Q: What does GGA-PBEsol give for Al2GaIn5Se8 (C2)?
A: The cell volume per atom is 25.3 Å³/atom.

Task: estimate the GGA-PBE result for ordered Ga0.5In0.5Sb (P3m1).
Answer: cell volume per atom 33.5 Å³/atom

Task: estimate the rigid-ion Morse (force field) result for spinel GeNi2O4 ((001) plane strained biaxially by -0.8%).
Answer: cell volume per atom 10.1 Å³/atom

When ClNSr2 (R-3m) is measured, the volume is 22.81 Å³/atom (diffraction).
Task: estimate the GGA-PBE result for ClNSr2 (R-3m).
Answer: cell volume per atom 23.6 Å³/atom

Q: What does PET-OMat-S (machine-learned potential) give for MgNiO2 (C2/m) (+1.5% biaxial strain in the (001) plane)?
A: The cell volume per atom is 9.7 Å³/atom.

Q: What does GGA-PBEsol give for BaPbTi2O6 (Pmm2) (+1.6% biaxial strain in the (010) plane)?
A: The cell volume per atom is 12.9 Å³/atom.

Measurements on unstrained AlCuO2 (R-3m) find a volume of 10.04 Å³/atom (diffraction).
Q: What does LDA give for 3R-AlCuO2 ((0001) plane strained biaxially by +2.4%)?
A: The cell volume per atom is 10.0 Å³/atom.

Q: What does PET-OMat-S+D3(BJ) (machine-learned potential) give for B4N3P (P-6m2)?
A: The cell volume per atom is 10.7 Å³/atom.

Q: What does r²SCAN give for Heusler CoCu2Sn (at p = 8 GPa) (remark: doubtful: the run may have ended in a false, metastable or unconverged electronic or spin state)?
A: The cell volume per atom is 13.0 Å³/atom.

Task: estimate the Stillinger-Weber (force field) result for Hg2SeTe (P3m1) (-2.4% uniaxial strain along [11-20]).
Answer: cell volume per atom 30.6 Å³/atom

Q: What does MACE-MPA-0+D3(BJ) (machine-learned potential) give for BrMoTe4 (P-1) (at p = 1 GPa) (remark: doubtful)?
A: The cell volume per atom is 27.4 Å³/atom.

Q: What does PET-MAD-S 1.6 (machine-learned potential) give for Si6TaVZr (P2)?
A: The cell volume per atom is 14.4 Å³/atom.

Q: What does r²SCAN give for Al2CuIrRu2 (P4/mmm)?
A: The cell volume per atom is 13.1 Å³/atom.

When unstrained LaSb (Fm-3m) is measured, the volume is 34.17 Å³/atom (diffraction).
Q: What does PET-OMat-S (machine-learned potential) give for rock-salt LaSb ((001) plane strained biaxially by +1%)?
A: The cell volume per atom is 35.7 Å³/atom.

Q: What does GGA-PBEsol give for InN3Sc2 (P-3m1)?
A: The cell volume per atom is 11.7 Å³/atom.

Task: estimate the PBE+D3(BJ) result for S4VW (R3m).
Answer: cell volume per atom 16.8 Å³/atom